Simulation summary

Within PET-OMAD-S (machine-learned potential), Ag$_4$Au$_4$Al (Cm) is found to have a formation energy of -0.12 eV/atom.

Cr3Mn4 (I4/mmm) was studied in SevenNet-l3i5 (machine-learned potential) (remark: without LO-TO splitting), where its highest zone-center phonon equals 427 cm-1.

GaSi$_2$GeC$_3$N (Pm) was studied in HSE06, where its transverse speed of sound in a polycrystal equals 5.936 km/s and its elastic Debye temperature equals 880.0 K.

marcasite-type cobalt diselenide (010) (17.2 Å thick film) was studied in PBEsol, where its theoretical band gap equals 0.00 eV. Experiment gives bulk CoSe2 (Pa-3) a band gap of 0 eV (a metal, no gap).

Within PBEsol+DMFT, In$_{\mathrm{Ge}}$ in IrCoGe$_2$ (Fm-3m) (site fraction 1/16) is found to have a largest lasting moment of a d shell in the paramagnet of 0.896 μB and a largest instantaneous moment of a d shell of 1.544 μB.

A neutral As vacancy in Ga4NPAs2 (Amm2) (32-atom cell, from the pure elements) was studied in mBEEF (remark: doubtful: it includes the strain energy of another functional's geometry), where its formation energy equals 2.20 eV.

Within PBEsol, LiSrP (11-20) (P6$_3$/mmc) (10.9 Å thick film) is found to have an ionization potential of 3.38 eV.

Within LDA, Rh$_{\mathrm{In}}$ in cubic indium germanate (site fraction 1/8) is found to have a net spin moment of the cell of 2 μB and a largest spin moment on one atom of 1.287 μB.

Within PBEsol+D3(BJ), BeZnTe$_2$ (11-20) (P3m1) (4.1 Å thick film) (remark: doubtful: it includes the strain energy of another functional's geometry) is found to have a surface energy of 0.53 J/m2.

Within r2SCAN+SOC, V$_{\mathrm{W}}^{×}$ (site 3 of 4) in Ti$_2$W$_4$CN$_5$ (P3m1) (48 atoms per supercell) is found to have a density of states within about 0.4 eV of the Fermi level of 0.417 states/eV per atom.

KNaEuNbO$_5$ (100) (P4/nmm) (8.5 Å thick film) was studied in HSE06, where its electron affinity equals 1.69 eV.

Within PBEsol, V$_{\mathrm{La}}^{×}$ (next to 3 Au and 10 Zn) in La$_2$PtAuZn$_4$ (Amm2) (32-atom cell, μ$_i$ = μ$_i$(pure element)) is found to have a formation energy of 2.73 eV.

Ga substituting for Al in Ag7Al (Fm-3m) (1 in 4) was studied in r²SCAN, where its substitution energy equals 0.17 eV.

Y$_5$NiAu$_4$ (P4/mmm) was studied in HSE06, where its density of states within about 0.2 eV of the Fermi level equals 0.512 states/eV per atom.

tetragonal yttrium dicarbide was studied in r2SCAN+rVV10, where its density of states within about 0.4 eV of the Fermi level equals 0.247 states/eV per atom.

MgCdS2 (Cm) was studied in HSE06 (remark: doubtful: it includes the strain energy of another functional's geometry), where its formation energy equals -1.14 eV/atom.

Within HSE06, the (110) surface of MnPd2Sn (Fm-3m) (6.7 Å film) is found to have a magnetic moment of 1.18 μB/atom.

Sr$_4$Al$_2$Ge$_2$BiAs (Pm) was studied in PBEsol (remark: doubtful: the cell and its end members may not have kept one structure), where its energy of mixing from Sr2AlGeAs and Sr2AlGeBi in the P21/m structure equals 71.28 meV/atom.

A neutral Ba vacancy in BaGa2Se2Te2 (Cccm) (42-atom cell, from the pure elements) was studied in HSE06 (remark: doubtful: it includes the strain energy of another functional's geometry), where its formation energy equals 7.13 eV.

Within PBEsol, SrRh$_2$O$_6$ (P-31m) (remark: doubtful) is found to have a lowest optical phonon at the zone centre (negative if imaginary) of 115.1 cm⁻¹.

YPt2Cu (P4/mmm) was studied in r²SCAN, where its density of states within about 0.4 eV of the Fermi level equals 0.161 states/eV per atom.

Ti6Sn2O (Fm-3m) was studied in r²SCAN, where its formation energy equals -0.87 eV/atom.

Within PBEsol+D3(BJ), AuAl (110) (I4/mcm) (12.3 Å thick film) is found to have a work function of 4.18 eV.

Ba$_2$LuInO$_5$ (Cm) was studied in DD-RSH-CAM, where its theoretical band gap equals 5.30 eV.

Within MS-B86bl, In$_{\mathrm{i}}^{×}$ in In$_3$PAsSb (P-4m2) (24-atom cell, μ$_i$ = μ$_i$(pure element)) (remark: doubtful: it includes the strain energy of another functional's geometry) is found to have a formation energy of 1.77 eV.

Within HSE06, the (001) surface of LiInSi2O6 (C2/c) (7.6 Å film) is found to have a theoretical band gap of 3.33 eV.

Within HSE06, V$_{\mathrm{Ir}}^{×}$ (next to 2 Ga and 10 Ir) in Ir$_2$Ga (P2/m) (supercell of 24 atoms, under gallium-rich conditions) (remark: doubtful: it includes the strain energy of another functional's geometry) is found to have a formation energy of 1.56 eV.

Within PBEsol, Ag$_2$HgSiSe$_3$Te (010) (Cm) (12.5 Å thick film) is found to have an ionization potential of 5.55 eV.

The (10-10) surface of V2Ru (P-3m1) (10.9 Å film) was studied in r²SCAN, where its theoretical band gap equals 0.00 eV.

Within mBEEF, a nanosheet of ordered HfSe$_{1.5}$Te$_{0.5}$ (Pm) (layer number N = 1) is found to have an electron affinity of 5.09 eV.

Within MS-B86bl, Pb$_{\mathrm{Si}}$ (site 1 of 2) in diplatinum silicide (P31m) (site fraction 1/9) is found to have a substitution energy of 3.55 eV.

Pt$_4$AuCu (110) (P4/mmm) (5.9 Å thick film) was studied in vdW-DF3-opt2, where its density of states within about 0.2 eV of the Fermi level equals 1.236 states/eV per atom.